First-principles data

With LDA, we obtain for the neutral platinum self-interstitial in Pt₅PdSe₁₂ (platinum palladium selenide) (C2/m) (calculated in a cell of 36 atoms) a density of states within about 0.4 eV of the Fermi level of 0.353 states/eV per atom.

With r2SCAN, we obtain for ErFe₂B₂ (erbium iron boride) (I4/mmm) (remark: doubtful) a volume of 11.3 Å³/atom. In the lab, it shows a volume of 11.60 Å³/atom (diffraction).

With HISS, we obtain for the Mn-Fe-Co-Ni compound MnFeCo₄Ni₄ (Pmm2) (remark: doubtful: the cell isn't fully relaxed) a density of states within about 0.4 eV of the Fermi level of 0.289 states/eV per atom, a spin polarisation near the Fermi level of -28.10 % and a largest spin moment on one atom of 4.221 μB.

With BEEF-vdW, we obtain for a neutral sulfur-site vacancy (site 6 of 7) in ZrSn₃S₇Se (Pm) (36-atom supercell, elemental reference states) (remark: doubtful: it includes the strain energy of another functional's geometry) a defect formation energy of 1.37 eV.

With PBEsol, we obtain for a neutral barium-site vacancy in Ba-Pd-Al compound BaPd₂Al (R3̄m) (52-atom supercell, elemental reference states) a defect formation energy of 3.10 eV.

With HISS, we obtain for the (110) facet of Ta-Ru-Ir-Al compound Ta₂Ru₃IrAl₂ (P4mm) (10.8 Å thick film) a work function of 4.80 eV.

With LDA, we obtain for a neutral oxygen-site vacancy (next to 3 Ga) in ZnGa₂GeO₆ (P3̄m1) (40-atom supercell, elemental reference states) (remark: doubtful: it includes the strain energy of another functional's geometry) a defect formation energy of 4.71 eV.

Calculations on a neutral oxygen-site vacancy (next to 1 Ge) in Mg₂Sn₂GeO₈ (C2/m) (calculated in a cell of 26 atoms) with PBEsol yield a theoretical widest gap near the Fermi level of 1.246 eV and a theoretical gap between filled and empty levels of 1.246 eV.

Calculations on CdMgZnS₃ (cadmium magnesium zinc sulfide) (Pm) with LDA (remark: doubtful: it includes the strain energy of another functional's geometry) yield an energy of mixing from CdZn2S3 and CdMg2S3 in the R3m structure of 5.250 meV/atom.

Calculations on the Mn-Sn-Pb compound MnSnPb (Ima2) with r2SCAN yield a density of states within about 0.4 eV of the Fermi level of 0.623 states/eV per atom, a spin polarisation near the Fermi level of -29.01 % and a largest spin moment on one atom of 3.438 μB.

With MS-B86bl, we obtain for silver on the molybdenum site in gamma-molybdenum monocarbide (P6̄m2) (1 out of 18) (remark: doubtful: it includes the strain energy of another functional's geometry) a substitution energy of 5.18 eV.

With PBEsol, we obtain for gallium on the silicon site (site 2 of 3) in MoNi₂Si₃ (molybdenum nickel silicide) (R3m) (1 out of 12) a density of states within about 0.4 eV of the Fermi level of 0.475 states/eV per atom.

Calculations on the (112̄0) facet of YbCuSb (ytterbium copper antimonide) (P6₃mc) (4.5 Å thick film) with r2SCAN (remark: 4f levels left out) yield an ionization energy of 3.95 eV.

With HSE06, we obtain for the (100) surface of CaRuRhC2 (I-4m2) (3.7 Å film) (remark: doubtful: it includes the strain energy of another functional's geometry) a surface energy of 1.22 J/m2.

With PBEsol, we obtain for the Ti-Pt-Cu-Al compound Ti₂PtCuAl₂ (P6̄m2) a bulk modulus of 152 GPa.

Calculations on zinc on the silver site in Sr-Ag-Al compound SrAg₂Al₃ (P6/mmm) (1 out of 12) with HSE06 yield a substitution energy of 0.13 eV.

Calculations on ordered TiMnCoSn₀.₂₅Ge₀.₇₅ (P4̄3m) with HSE06 yield an energy of formation of -0.02 eV/atom.

Calculations on Ag₂HgGeSe₄ (I4̄2m) with vdW-DF-C09 (remark: doubtful: it includes the strain energy of another functional's geometry) yield an energy of formation of -0.11 eV/atom.

With PBEsol, we obtain for CoPt2Ni4 (C2/m) an energy of formation of -0.02 eV/atom.

Calculations on Al3PAs2 (P63mc) with mBEEF yield a mean electron mass of 0.37 m_e.

With HISS, we obtain for Li4Ba3Bi4 (C2/m) a density of states within about 0.4 eV of the Fermi level of 0.094 states/eV per atom.

With r2SCAN, we obtain for CsHgBrCl₂ (P2₁/m) a mean distance from Cl to its nearest neighbour of 2.478 Å.

With r2SCAN+D3(BJ), we obtain for tellurium on the selenium site (next to 3 W) in TaWS₂Se₂ (R3m) (1 out of 8) a substitution energy of 0.83 eV.

With r2SCAN+rVV10, we obtain for tin on the silicon site (site 2 of 3) in ordered Ge₀.₄Si₀.₆ (I4̄m2) (1 out of 18) a theoretical widest gap near the Fermi level of 0.589 eV and a theoretical gap between filled and empty levels of 0.589 eV.